Computed values

WS3 (space group Pm-3m) / SevenNet-0 (machine-learned potential) / average volume per atom 25.3 Å3/atom
FePd (iron palladium) (space group R3̄m), -1% biaxial strain in the (10-10) plane / DFT-PBE / average volume per atom 13.9 Å3/atom
rutile tin dioxide (space group P4₂/mnm), +2% biaxial strain in the (001) plane / SCAN / average volume per atom 12.4 Å3/atom; vs experiment: unstrained SnO2 (P42/mnm): volume 11.92 Å³/atom (diffraction)
HfSn₃S₈ (space group C2/m), +0.5% biaxial strain in the (100) plane / r²SCAN+D3(BJ) / average volume per atom 23.1 Å3/atom
Na₃CuI₄ (space group R3̄m), at 1.5 GPa / DFT-PBE / average volume per atom 29.5 Å3/atom
SnSi₄C₅ (space group R3m), -0.5% biaxial strain in the (0001) plane / SevenNet-l3i5 (machine-learned potential) / average volume per atom 11.5 Å3/atom
VWB₄ (space group P6̄m2) / PET-OMat-S (machine-learned potential) / average volume per atom 8.8 Å3/atom
WSSe (space group P-6m2) / GFN1-xTB (tight binding) / average volume per atom 17.9 Å3/atom
SrCaSn2O6 (space group Fm-3m) / MACE-MPA-0 (machine-learned potential) / average volume per atom 13.7 Å3/atom
GeSi₃C₄ (space group Cm) / PET-MAD-S 1.6 (machine-learned potential) / average volume per atom 10.8 Å3/atom
In3GaSe4 (space group Cm), +3.6% uniaxial strain along [010] / PBE+D3(BJ) / average volume per atom 28.5 Å3/atom
PTaO₄ (space group Cmmm) / DFT-PBE / average volume per atom 11.4 Å3/atom
Mn3AlC (space group Pm-3m), at 10 GPa / RPBE / average volume per atom 10.7 Å3/atom
Ga₂NSb (space group P4̄m2) / PBE+D3(BJ) / average volume per atom 19.2 Å3/atom
ZrTiO₄ (zirconium titanate) (space group Cmmm), +3% uniaxial strain along [001] / MACE-MPA-0 (machine-learned potential) / average volume per atom 12.1 Å3/atom
Hf3Ti5N8 (space group P2/m), +3% biaxial strain in the (001) plane / DFT (r2SCAN) / average volume per atom 10.7 Å3/atom